First-principles data

SrNiS3 (P63/mmc) by AM05 => near-Fermi-level density of states (DOS, window half-width ≈ 0.2 eV) 0.487 states/eV per atom
hexagonal ZrSn<sub>2</sub> (P6<sub>4</sub>22) by WC => near-Fermi-level density of states (DOS, window half-width ≈ 0.2 eV) 0.441 states/eV per atom
InB3N3P (Amm2) by DFT-PBEsol => near-Fermi-level density of states (DOS, window half-width ≈ 0.2 eV) 0.323 states/eV per atom
trigonal Ca<sub>2</sub>YTe<sub>3</sub> (P-3m1) by WC => near-Fermi-level density of states (DOS, window half-width ≈ 0.2 eV) 0.291 states/eV per atom
trigonal Ti<sub>2</sub>CrRuN<sub>4</sub> (P3m1) by DFT-PBEsol => near-Fermi-level density of states (DOS, window half-width ≈ 0.2 eV) 0.606 states/eV per atom
orthorhombic CrPt<sub>2</sub> (Immm), at the lattice parameters of NbPt<sub>2</sub> by DFT (r2SCAN) => near-Fermi-level density of states (DOS, window half-width ≈ 0.2 eV) 1.255 states/eV per atom, mean magnitude of the group velocity on the Fermi surface 3.508 10⁵ m/s, spin polarisation in the vicinity of the Fermi level 62.36 %, highest spin moment of any atom 3.335 μ_B
trigonal NiAl<sub>5</sub> (P-3m1) by MN12-SX => near-Fermi-level density of states (DOS, window half-width ≈ 0.2 eV) 0.321 states/eV per atom
Ca3Ag2Ga (P4/mmm), -2% biaxial strain in the (100) plane by DFT (LDA) => near-Fermi-level density of states (DOS, window half-width ≈ 0.2 eV) 0.627 states/eV per atom
monoclinic Zr<sub>2</sub>CoNiSi<sub>2</sub> (C2/m), +1.5% uniaxial deformation along [100], cell otherwise fixed by DFT (r2SCAN) => near-Fermi-level density of states (DOS, window half-width ≈ 0.2 eV) 0.546 states/eV per atom, energy relative to the unstrained structure 3.465 meV/atom, σ (uniaxial, tension positive) 4.888 GPa
hexagonal MoMnCu<sub>6</sub> (P-6m2) by DFT (r2SCAN) (remark: not the ground state) => near-Fermi-level density of states (DOS, window half-width ≈ 0.2 eV) 0.552 states/eV per atom, spin polarisation in the vicinity of the Fermi level -18.65 %, highest spin moment of any atom 4.120 μ_B
Hf2IrSi2 (C2/m), at 8 GPa by DFT-PBEsol => near-Fermi-level density of states (DOS, window half-width ≈ 0.2 eV) 0.458 states/eV per atom
Mn3Sn (P63/mmc) by HISS => near-Fermi-level density of states (DOS, window half-width ≈ 0.2 eV) 0.390 states/eV per atom, spin polarisation in the vicinity of the Fermi level -36.87 %, highest spin moment of any atom 3.781 μ_B [measured: ordered moment 3 μB (for Mn, by neutron diffraction)]
tetragonal AgZnTe<sub>2</sub> (I-42d) by DFT (r2SCAN) => near-Fermi-level density of states (DOS, window half-width ≈ 0.2 eV) 0.647 states/eV per atom
orthorhombic titanium monosilicide (Cmmm), +1.5% uniaxial deformation along [001], cell otherwise fixed by DFT-PBEsol => near-Fermi-level density of states (DOS, window half-width ≈ 0.2 eV) 0.542 states/eV per atom, mean magnitude of the group velocity on the Fermi surface 4.322 10⁵ m/s, energy relative to the unstrained structure 2.335 meV/atom, σ (uniaxial, tension positive) 3.813 GPa
orthorhombic Ti<sub>2</sub>CoPd<sub>3</sub>Ge<sub>3</sub> (Amm2) by hybrid DFT (HSE06) => near-Fermi-level density of states (DOS, window half-width ≈ 0.2 eV) 0.351 states/eV per atom, spin polarisation in the vicinity of the Fermi level -4.27 %, highest spin moment of any atom 2.243 μ_B
cubic Nb<sub>2</sub>TaMo (Fm-3m) by HSEsol => near-Fermi-level density of states (DOS, window half-width ≈ 0.2 eV) 0.865 states/eV per atom, mean magnitude of the group velocity on the Fermi surface 7.430 10⁵ m/s
NaCl-type yttrium monosulfide by DFT (r2SCAN) => near-Fermi-level density of states (DOS, window half-width ≈ 0.2 eV) 0.443 states/eV per atom, mean magnitude of the group velocity on the Fermi surface 8.946 10⁵ m/s, polycrystalline shear modulus in the Voigt-Reuss-Hill approximation 47.73 GPa, isotropic Young's modulus in the Voigt–Reuss–Hill (VRH) scheme 123.5 GPa, elastic constant C<sub>11</sub> 241.0 GPa, elastic constant C<sub>12</sub> 29.54 GPa [measured: shear modulus 48.88 GPa (single crystal, isotropic average of ultrasonic single-crystal elastic constants), Young's modulus 125.5 GPa (single crystal, isotropic average of ultrasonic single-crystal elastic constants), C11 250 GPa, C12 20 GPa]
tetragonal WRuCu (I4mm), +2% biaxial strain parallel to (110) by DFT (r2SCAN) => near-Fermi-level density of states (DOS, window half-width ≈ 0.2 eV) 0.911 states/eV per atom, mean magnitude of the group velocity on the Fermi surface 2.147 10⁵ m/s, energy relative to the unstrained structure 16.84 meV/atom, mean in-plane stress (negative in compression) 9.511 GPa
tetragonal SrAuO<sub>2</sub> (P4/mmm) by LAK => near-Fermi-level density of states (DOS, window half-width ≈ 0.2 eV) 0.117 states/eV per atom
rock-salt scandium monoselenide (Fm-3m), -3% biaxial strain parallel to (111) by WC => near-Fermi-level density of states (DOS, window half-width ≈ 0.2 eV) 0.563 states/eV per atom, mean magnitude of the group velocity on the Fermi surface 6.587 10⁵ m/s, energy relative to the unstrained structure 12.04 meV/atom, mean in-plane stress (negative in compression) -3.205 GPa
monoclinic Sr<sub>2</sub>MgAl<sub>3</sub> (Cm) by vdW-DF3-opt1 => near-Fermi-level density of states (DOS, window half-width ≈ 0.2 eV) 0.495 states/eV per atom
V4TiC5 (R-3m), at 3 GPa by AM05 => near-Fermi-level density of states (DOS, window half-width ≈ 0.2 eV) 0.413 states/eV per atom
monoclinic Co<sub>4</sub>PdPt<sub>3</sub> (Cm), shear strain of +1.5% between the [100] and [010] directions by DFT (r2SCAN) => near-Fermi-level density of states (DOS, window half-width ≈ 0.2 eV) 0.699 states/eV per atom, spin polarisation in the vicinity of the Fermi level -65.78 %, highest spin moment of any atom 2.138 μ_B
tetragonal CaCoAgSi<sub>2</sub> (I-4m2) by hybrid DFT (HSE06) => near-Fermi-level density of states (DOS, window half-width ≈ 0.2 eV) 0.272 states/eV per atom, spin polarisation in the vicinity of the Fermi level -9.39 %, polycrystalline shear modulus in the Voigt-Reuss-Hill approximation 51.88 GPa, isotropic Young's modulus in the Voigt–Reuss–Hill (VRH) scheme 128.9 GPa, elastic constant C<sub>11</sub> 155.3 GPa, elastic constant C<sub>12</sub> 25.75 GPa